Simulation summary

With PBEsol, we obtain for Pt2GeSi (space group Pmc21) (biaxial ε_∥ = +1%, (001) plane) an average volume per atom of 15.7 Å³ per atom.
With MACE-MPA-0 (machine-learned potential), we obtain for SnSiO4 (space group I-4) an average volume per atom of 18.6 Å³ per atom.
With PBE, we obtain for Ni12Er2P7 (space group P-6) an average volume per atom of 12.3 Å³ per atom.
As measured, RuAl (Pm-3m) has a volume of 13.39 Å³/atom (diffraction). Calculations on B2 ruthenium monoaluminide (space group Pm-3m) with r2SCAN yield an average volume per atom of 13.3 Å³ per atom.
Calculations on In3AlN2As2 (space group Pm) with PBEsol yield an average volume per atom of 18.9 Å³ per atom.
With PET-OMat-S+D3(BJ) (machine-learned potential), we obtain for In2GaBP4 (space group Pm) an average volume per atom of 20.3 Å³ per atom.
Calculations on CdSn4S5 (space group I-4m2) with SevenNet-0 (machine-learned potential) yield an average volume per atom of 32.3 Å³ per atom.
Calculations on Sn2SSe3 (space group P2/m) (+1.2% biaxial strain in the (001) plane) with PBE+D3(BJ) yield an average volume per atom of 25.1 Å³ per atom.
Experimentally, Cs2LiYCl6 (Fm-3m) at ambient pressure has a volume of 28.82 Å³/atom (diffraction). With PBE, we obtain for elpasolite caesium lithium yttrium chloride (space group Fm-3m) (P = 6 GPa) an average volume per atom of 24.8 Å³ per atom.
Calculations on AlInO3 (space group R3c) with MACE-MPA-0 (machine-learned potential) yield an average volume per atom of 10.6 Å³ per atom.
Calculations on FeMoB2 (space group Pmc21) (biaxial ε_∥ = -2%, (100) plane) with SevenNet-l3i5 (machine-learned potential) yield an average volume per atom of 9.2 Å³ per atom.
With LDA, we obtain for CoPd2NiGe4 (space group Pm) (at 12 GPa) an average volume per atom of 13.2 Å³ per atom.
With MACE-MPA-0 (machine-learned potential), we obtain for Ba2BiTaO6 (space group P4/mmm) an average volume per atom of 16.4 Å³ per atom.
With PBEsol, we obtain for Fe4TaCa (space group F-43m) an average volume per atom of 13.8 Å³ per atom.
With PBE, we obtain for AgC6 (space group P6/mmm) an average volume per atom of 14.6 Å³ per atom.
Calculations on Al10Ni3Rh2 (space group P4/mmm) (biaxial ε_∥ = +3%, (001) plane) with PET-OMat-S (machine-learned potential) yield an average volume per atom of 16.6 Å³ per atom.
Calculations on MgHg2STe2 (space group Imm2) with PBEsol yield an average volume per atom of 30.5 Å³ per atom.
With PET-MAD-S 1.6 (machine-learned potential), we obtain for GaSc2YN4 (space group R3m) an average volume per atom of 11.6 Å³ per atom.
When BN (F-43m) at ambient pressure is measured, the volume is 5.91 Å³/atom (diffraction). Calculations on boron nitride (BN) (space group F-43m) (P = 3 GPa) with MS2 yield an average volume per atom of 5.8 Å³ per atom.
Experiment gives unstrained AgNiO2 (R-3m) a volume of 11.45 Å³/atom (diffraction). Calculations on 3R-AgNiO2 (space group R-3m) (-1.6% uniaxial strain along [11-20]) with PET-OMat-S (machine-learned potential) yield an average volume per atom of 11.9 Å³ per atom.
Calculations on Hf2PbBaO6 (space group P4/mmm) with MACE-MPA-0 (machine-learned potential) yield an average volume per atom of 14.6 Å³ per atom.
Calculations on tau-MnAl (space group P4/mmm) with PBE yield an average volume per atom of 13.2 Å³ per atom.
As measured, Ni3TeO6 (R3) has a volume of 10.37 Å³/atom (292 K, diffraction). With r2SCAN, we obtain for trinickel tellurate (Ni3TeO6) (space group R3) an average volume per atom of 10.3 Å³ per atom.
With CHGNet 0.3.0 (machine-learned potential), we obtain for AlGa5As6 (space group Cm) (biaxial ε_∥ = +0.5%, (001) plane) an average volume per atom of 23.8 Å³ per atom.
With SevenNet-l3i5 (machine-learned potential), we obtain for Al2BiLaO6 (space group Fm-3m) an average volume per atom of 11.0 Å³ per atom.
Calculations on Ga2CuAgSe4 (space group I-4) (biaxial ε_∥ = +2%, (001) plane) with PBE yield an average volume per atom of 24.5 Å³ per atom.
With MACE-MPA-0 (machine-learned potential), we obtain for Ga3P2As (space group Cc) an average volume per atom of 21.7 Å³ per atom.
In the lab, KMgH3 (Pm-3m) shows a volume of 13.04 Å³/atom (diffraction). With r2SCAN, we obtain for perovskite potassium magnesium hydride an average volume per atom of 12.7 Å³ per atom.
With PET-MAD-S 1.6 (machine-learned potential), we obtain for WMo2TaAs6 (space group Cm) (uniaxial [010] strain of +3%) an average volume per atom of 18.3 Å³ per atom.
Calculations on BiGaSe2Te (space group Cm) with optB88-vdW yield an average volume per atom of 31.3 Å³ per atom.
Experimentally, ScAlO3 (Pnma) at ambient pressure has a volume of 9.30 Å³/atom (diffraction). With PET-OMAD-S (machine-learned potential), we obtain for ScAlO3 (space group R3c) (at 5 GPa) an average volume per atom of 9.5 Å³ per atom.
With PBEsol, we obtain for SnGe (space group P63/mmc) an average volume per atom of 23.8 Å³ per atom.